## CdPbTe<sub>2</sub> in No. 115
DFT-PBE results
remark: without LO-TO splitting
ω<sub>max</sub>(Γ): 121 1/cm

## rock-salt HfN in Fm-3m
DFT-PBE results
D(E) averaged from about 0.2 eV below to about 0.2 eV above E<sub>F</sub>: 0.316 states/eV per atom
⟨v<sub>F</sub>⟩: 10.57 10⁵ m/s
Voigt–Reuss–Hill shear modulus: 155.5 GPa
Young's modulus (Voigt–Reuss–Hill average): 391.8 GPa
second-order elastic constant C<sub>11</sub>: 592.8 GPa
second-order elastic constant C<sub>12</sub>: 111.4 GPa
observed: shear modulus 174 GPa (rock salt), Young's modulus 498 GPa (rock salt, orientation average from single-crystal elastic constants), C11 679 GPa (rock salt), C12 119 GPa (295 K, neutron scattering)

## CNRuW in No. 31
DFT (LDA) results
D(E) averaged from about 0.2 eV below to about 0.2 eV above E<sub>F</sub>: 0.398 states/eV per atom

## Fe3GaC in Pm-3m
DFT (LDA) results
magnetic moment: 0.58 μB/atom